fluorite calcium fluoride; PBEsol; ν_VRH 0.280; polycrystalline P-wave velocity 6.639 km s⁻¹; polycrystalline transverse sound velocity 3.669 km s⁻¹; Debye characteristic temperature from elastic data 511.5 K; vs experimental value: Poisson's ratio 0.29 (fluorite), longitudinal speed of sound 6.674 km/s (fluorite, 295.5 K, Hill average of single-crystal constants, pulse ultrasonic), transverse speed of sound 3.62 km/s (fluorite, isotropic polycrystalline average), Debye temperature 470 K (calorimetric, Debye fit near T = 0.3 theta)
rhombohedral Ru2Co2PdSi10 (space group R3m); r2SCAN; atomic volume 14.0 Å3/atom
WReS4 (space group P-6m2); rev-vdW-DF2; atomic volume 17.8 Å3/atom
trigonal ordered Ga0.5Al0.5N (space group P3m1); SCAN (remark: doubtful: it includes the strain energy of another functional's geometry); energy per atom referenced to the C2/m structure -193.4 meV atom⁻¹
orthorhombic CsNaCd8Bi6 (space group Pmmm), +0.75% (001) biaxial strain; PET-OMat-S (machine-learned potential); atomic volume 33.9 Å3/atom
TaNb4N5 (space group Cm), +3% biaxial strain in the (001) plane; PET-MAD-S 1.6 (machine-learned potential); atomic volume 11.4 Å3/atom
Co5AgCu2 (space group Pm), -0.8% biaxial strain in the (100) plane; EAM (force field); atomic volume 12.1 Å3/atom
monoclinic FeRh6B3 (space group Cm); PBE; cell length a 12.96 Å; b 7.502 Å; c 4.755 Å; interaxial angle β in the conventional cell 90.20 degrees
Hg3Zn3S5Se (space group P3m1), -2% biaxial strain in the (0001) plane; PBEsol; out-of-plane strain normal to (0001) 1.528 %
monoclinic MgNiO2 (space group C2/m); PBE (remark: doubtful); electron effective mass 1.96 m_e
trigonal tellurium (space group P3121); PBE; elastic stiffness constant C33 57.95 GPa; elastic stiffness constant C44 29.85 GPa; ν_VRH 0.188; polycrystalline P-wave velocity 2.514 km s⁻¹; polycrystalline transverse sound velocity 1.559 km s⁻¹; Debye characteristic temperature from elastic data 155.2 K; vs experimental value: C33 71.7 GPa (single crystal), C44 31.4 GPa (trigonal, adiabatic), Poisson's ratio 0.33 (hexagonal), longitudinal speed of sound 2610 m/s, transverse speed of sound 1.41 km/s (polycrystal, 98% dense, ultrasonic pulse-echo), Debye temperature 152 K (calorimetric)
tetragonal Zn4Bi2S (space group P4/mmm); PET-MAD-S 1.6 (machine-learned potential); formation energy from the elements 0.18 eV atom⁻¹
hexagonal CoMnP (space group P-62m), +1.5% axial strain in the [1-100] direction; PBEsol; average transverse strain -0.439 %
orthorhombic InGa2As3 (space group Imm2); r2SCAN; atomic volume 24.6 Å3/atom
trigonal Cu2CdSiO4 (space group P-3m1); SevenNet-l3i5 (machine-learned potential); lowest q = 0 optical phonon frequency ν_opt (minus sign if imaginary) 21.96 cm-1
monoclinic Sc4N3F3 (space group C2), +2% axial strain in the [100] direction; PBEsol; cell length a 10.34 Å; b 4.997 Å; c 5.646 Å; density 3.655 g/cm3; average nearest-neighbour interatomic distance 2.078 Å; shortest N–neighbor distance in the first coordination shell 2.045 Å
trigonal TaWNbP3 (space group P3m1); MACE-MPA-0 (machine-learned potential); bulk modulus K 226 GPa
rhombohedral Al2PBi (space group R-3m), cell parameters taken from Al2PSb; LDA; total DOS at the Fermi energy 0.379 states/eV per atom; Fermi velocity averaged over the Fermi surface 9.805 10⁵ m/s
rhombohedral PbGeSTe (space group R3m); PET-OMat-S (machine-learned potential); arithmetic mean of the Voigt and Reuss shear moduli 16.24 GPa; VRH Young's modulus 41.26 GPa; elastic stiffness constant C11 66.89 GPa; elastic stiffness constant C12 21.59 GPa; elastic stiffness constant C13 20.20 GPa; elastic stiffness constant C33 31.49 GPa
GaC (space group P63/mmc); PET-OMAD-S (machine-learned potential); atomic volume 12.4 Å3/atom
hexagonal silicon carbide (space group P63/mmc), +1% axial strain in the [11-20] direction; PBE; atomic volume 8.6 Å3/atom; vs experimental value: unstrained SiC (24-layer polytype, R3m): volume 10.37 Å³/atom (diffraction)
Ca4BiSbO (space group I4mm); PBEsol; electron effective mass 0.21 m_e
1T-niobium diselenide; TPSS; density of states within about 0.2 eV of the Fermi energy 0.537 states/eV per atom; Fermi velocity averaged over the Fermi surface 5.236 10⁵ m/s
tetragonal AgSnAs (space group P42/mmc); PET-OMAD-S (machine-learned potential); elastic stiffness constant C11 117.5 GPa; elastic stiffness constant C12 32.53 GPa; elastic stiffness constant C13 36.46 GPa; elastic stiffness constant C33 52.03 GPa; elastic stiffness constant C44 -0.87 GPa
trigonal Ti2VCu3 (space group P3m1); AM05; atomic volume 13.2 Å3/atom
rhombohedral KNbO3 (space group R3m); LDA; calculated band gap 1.96 eV
NiAs-type SnCu (space group P63/mmc), +0.75% axial strain in the [0001] direction; PBE; cell length a 4.194 Å; c 5.107 Å; density 7.780 g/cm3; average nearest-neighbour interatomic distance 2.645 Å; shortest Sn–neighbor distance in the first coordination shell 2.737 Å; distance from tin to the furthest atom in its first coordination sphere 2.737 Å; vs experimental value: unstrained SnCu (NiAs type (B8), P63/mmc): a = 4.2, c = 5.1 Å
rhombohedral ordered Ge0.75Si0.25 (space group R3m); r2SCAN; cell length a 3.966 Å; c 19.43 Å; density 4.630 g/cm3; average nearest-neighbour interatomic distance 2.414 Å
δ-MoN (space group P63mc), +1.6% biaxial strain in the (0001) plane; optB86b-vdW; density of states within about 0.4 eV of the Fermi energy 0.381 states/eV per atom
monoclinic Mg2CdZnO4 (space group Pm), +1.6% (001) biaxial strain; AM05; hole effective mass (harmonic mean over directions) 0.832 m_e; strain energy Es 2.955 meV atom⁻¹; average in-plane normal stress (+ tensile, − compressive) 2.304 GPa
rhombohedral PbHgS2 (space group R3m); rev-vdW-DF2; atomic volume 30.6 Å3/atom
rhombohedral TiGaCl6 (space group R3); LDA; formation energy from the elements -1.58 eV atom⁻¹